Simulation summary

Task: estimate the DFT-PBE result for InZnScC₂ (space group P4̄m2) (remark: doubtful: the gap is so narrow that the bands may be inverted).
Answer: harmonic average of the effective mass of holes over crystal directions 0.346 m0

Q: What does MACE-MPA-0 (machine-learned potential) give for MoZrNb₂O₈ (space group Pmm2)?
A: The atomic volume is 11.1 Å3/atom.

Task: estimate the PBE+D3(BJ)-ATM result for ordered Sc₀.₅In₀.₅N (space group P4/mmm) (+3% uniaxial strain along [001], other dimensions held).
Answer: lowest zone-center optical phonon frequency (negative if imaginary) 110.0 1/cm

Task: estimate the DFT-PBE result for Co₃Ti₃Ge₂Si (space group P6̄2m) (-1% biaxial strain in the (0001) plane).
Answer: atomic volume 13.4 Å3/atom

Q: What does rev-vdW-DF2 give for ReTiS₄ (space group P6̄m2) (at 2 GPa)?
A: The net spin moment is 0.05 μ_B/atom.

Task: estimate the PET-MAD-S 1.6 (machine-learned potential) result for a free-standing 2D crystal of Sn₂HfS₄Se₂ (-2.4% biaxial strain in its plane).
Answer: total energy per atom referenced to zero strain 13.12 meV per atom and mean in-plane 2D stress (positive = tensile) -2.286 N/m

Task: estimate the r²SCAN+rVV10 result for graphite (C) (space group P6₃/mmc).
Answer: atomic volume 8.7 Å3/atom
As measured, C (P63/mmc) has a volume of 8.82 Å³/atom (diffraction).

Task: estimate the DFT-PBEsol result for ordered Ga₀.₇₅Al₀.₂₅As (space group Pmm2) (-2% biaxial strain in the (100) plane).
Answer: longest Ga–neighbour distance in the first coordination sphere 2.443 Å and out-of-plane strain ε⊥ for the (100) orientation 1.255 %

Task: estimate the DFT-PBE result for CsBa2AsBr2 (space group P-6m2) (+1.5% biaxial strain in the (0001) plane, other dimensions held).
Answer: total energy per atom referenced to zero strain 2.841 meV per atom and average in-plane stress (tensile positive) 0.699 GPa

Q: What does DFT-r2SCAN give for PdTiSi₂ (space group Pmc2₁)?
A: The atomic volume is 14.8 Å3/atom.

Q: What does DFT-PBE give for Cr₂F₅ (space group C2/c) (-0.75% uniaxial strain along [010])?
A: The net spin moment is 1.00 μ_B/atom.

Task: estimate the DFT-PBE result for LaFeTe3 (space group Pm-3m).
Answer: atomic volume 28.6 Å3/atom

Q: What does DFT-PBEsol give for CrLiO₂ (space group C2/m)?
A: The harmonic average of the effective mass of holes over crystal directions is 2.191 m0 and the largest local spin magnetic moment μ_spin is 2.231 μ_B.
Experimentally, CrLiO2 (R-3m) has an ordered moment of 2.68 μB (for Cr, give or take 0.13).

Q: What does PW91 give for Os₄Al₁₃ (space group C2/m)?
A: The near-Fermi-level density of states (DOS, window half-width ≈ 0.4 eV) is 0.252 states/eV per atom.

Q: What does DFT-PBEsol give for L10 FeNi (space group P4/mmm) (+3.6% shear strain between [110] and [001]) (remark: without LO-TO splitting)?
A: The highest Γ-point phonon frequency is 306 1/cm.

Task: estimate the GFN1-xTB (tight binding) result for fcc Ag.
Answer: longitudinal sound velocity vl (polycrystalline) 3.900 km s⁻¹, isotropic aggregate VS 1.572 km s⁻¹ and Debye temperature from elastic constants 198.9 K
Experimentally, it has a longitudinal speed of sound of 3.65 km/s (polycrystal, 295 K), a transverse speed of sound of 1.61 km/s (polycrystal, 295 K) and a Debye temperature of 215 K (fcc).